Calculated properties

With PET-OMat-S (machine-learned potential), we obtain for the (110) surface of CrIrCoPb (space group F-43m) (4.5 Å film) a surface energy per unit area of 0.77 J/m².
Calculations on a sheet of W4TeS7 with PBE yield a ⟨d_NN⟩ of 2.452 Å, an out-of-plane distance between the outermost atoms of 3.521 Å, a lattice constant a of 6.438 Å, a b-axis length of 11.67 Å, a Te–neighbour distance averaged over the 3 closest atoms of 2.804 Å and a S–neighbour distance averaged over the 3 closest atoms of 2.453 Å.
With PBE, we obtain for CrNbSe4 (space group Pmn21) a magnetization M of 0.43 μB/atom.
With revPBE, we obtain for L10 CoPd a D(E) averaged from about 0.4 eV below to about 0.4 eV above E_F of 1.294 states/eV per atom, a spin polarisation in the vicinity of the Fermi level of -78.20 %, a largest single-site spin moment (m_max) of 2.043 μB and a mixing energy relative to Pd and Co in the Fm-3m structure of 56.08 meV atom⁻¹. Experimentally, CoPd (alloy, Fm-3m) has an ordered moment of 2 μB (for Co, neutron diffuse scattering).
With LDA, we obtain for B replacing N (B_N) in CaN2 (space group I4/mmm) (1 in every 16 substituted) (remark: doubtful: it includes the strain energy of another functional's geometry) a ΔE_sub of 0.68 eV.
Calculations on RuIr (11-20) (space group P-6m2) (6.8 Å thick film) with SevenNet-0 (machine-learned potential) yield a surface energy per unit area of 3.06 J/m².
Calculations on the (100) surface of Sr2HfRuO6 (space group I4/m) (8.4 Å film) with PW91 yield a D(E) averaged from about 0.2 eV below to about 0.2 eV above E_F of 0.178 states/eV per atom, a spin polarisation in the vicinity of the Fermi level of -96.40 % and a largest single-site spin moment (m_max) of 1.294 μB.
Calculations on Ag2BC (space group P-6m2) with SevenNet-0 (machine-learned potential) yield a cell volume per atom of 12.7 Å^3/atom.
With LDA, we obtain for a 2D sheet of MoReSe2S2 (remark: doubtful: it includes the strain energy of another functional's geometry) a ΔE_mix vs. isostructural 2D MoReS4 and 2D MoReSe4 of -3.868 meV atom⁻¹.
Calculations on AlCu (space group R-3m) with LDA yield a D(E) averaged from about 0.2 eV below to about 0.2 eV above E_F of 0.333 states/eV per atom.
With PBEsol, we obtain for ScAlN2 (space group Cm) a hole effective mass m_h* harmonically averaged over directions of 1.412 m_0.
Calculations on the (010) surface of wolframite InTaO4 (space group P2/c) (11.6 Å film) with r2SCAN yield a calculated minimum direct band gap of 3.808 eV.
With PBE, we obtain for Sn3Si5 (space group Pm) a polycrystalline shear modulus in the Voigt-Reuss-Hill approximation of 34.82 GPa, a Young's modulus (Voigt–Reuss–Hill average) of 87.26 GPa, a Poisson's ratio from the Hill-averaged bulk and shear moduli of 0.253 and an empirical-model Hv of 5.258 GPa.
With PBE+rVV10L, we obtain for a 2D sheet of TaAsBr (space group R3m) (layer number N = 1) a D(E) averaged from about 0.2 eV below to about 0.2 eV above E_F of 1.045 states/eV per atom.
With vdW-DF-cx, we obtain for Li3In (space group I4/mmm) (remark: doubtful: it includes the strain energy of another functional's geometry) a heat of formation of -0.23 eV per atom.
With PBEsol, we obtain for the neutral C interstitial (C_i) in Zr2Al (space group I4/mcm) (24-atom simulation cell, Al-rich chemical potentials) (remark: doubtful: it includes the strain energy of another functional's geometry) a formation energy E_f of -0.53 eV.
Calculations on a sheet of CrSiTeS2 with PBE (remark: not the ground state; doubtful: the cell and its end members may not have kept one structure) yield a ΔE_mix vs. isostructural 2D CrSiTe3 and 2D CrSiS3 of 21.76 meV atom⁻¹.
With MACE-MPA-0 (machine-learned potential), we obtain for AgCuAl3 (11-20) (space group P3m1) (4.2 Å thick film) a surface energy per unit area of 0.80 J/m².
With RPBE, we obtain for the (10-10) surface of CsCdBr3 (space group P63/mmc) (6.6 Å film) an EA of 2.34 eV.
Calculations on F replacing O (F_O) in rutile HfO2 (6.25% F substitution) with r2SCAN yield a lattice constant a of 4.841 Å, a length of lattice vector c of 3.207 Å, a doped-site bond distance d_avg, averaged over the 3 nearest neighbours of 2.251 Å and a volume change per atom of 1.016 %.
With SevenNet-0 (machine-learned potential), we obtain for HfTiSi4 (space group P2/c) (remark: without LO-TO splitting) a maximum zone-center phonon frequency (no LO-TO splitting) of 324 cm⁻¹.
Calculations on B substituting for Si (site 2 of 2) in GeSi3O8 (space group P-4) (1 in 6) with PBEsol yield a total spin magnetic moment of the cell of 1 μB and a largest single-site spin moment (m_max) of 0.176 μB.
With PBE, we obtain for Cu substituting for Ge in MoGeSi (space group I4mm) (11.1% Cu) a D(E) averaged from about 0.4 eV below to about 0.4 eV above E_F of 0.324 states/eV per atom.
With r2SCAN, we obtain for LuScGeSiO7 (space group P1) a heat of formation of -3.15 eV per atom.